First-principles data

r2SCAN0 gives BeCO3 (Pma2) a volume per atom of 10.0 Å^3/atom. r2SCAN+rVV10 gives Rb₂LuInBr₆ (P2₁/c) a volume per atom of 35.8 Å^3/atom. HSE gives BeTeO₄ (I-4) a volume per atom of 15.4 Å^3/atom. r²SCAN gives TiCrSn (I4mm) a volume per atom of 17.7 Å^3/atom. r²SCAN predicts that half-Heusler YbAuBi (without spin polarization) has a volume per atom of 27.1 Å^3/atom. When YbAuBi (F-43m) is measured, the volume is 26.74 Å³/atom (diffraction). r2SCAN+U predicts that Mn₃Fe₂VO₈ (R3m) has a volume per atom of 11.2 Å^3/atom. r2SCAN+rVV10 gives CoMn2O4 (Cm) a volume per atom of 10.4 Å^3/atom. r²SCAN gives Co2VO5 (Cc) a volume per atom of 9.4 Å^3/atom.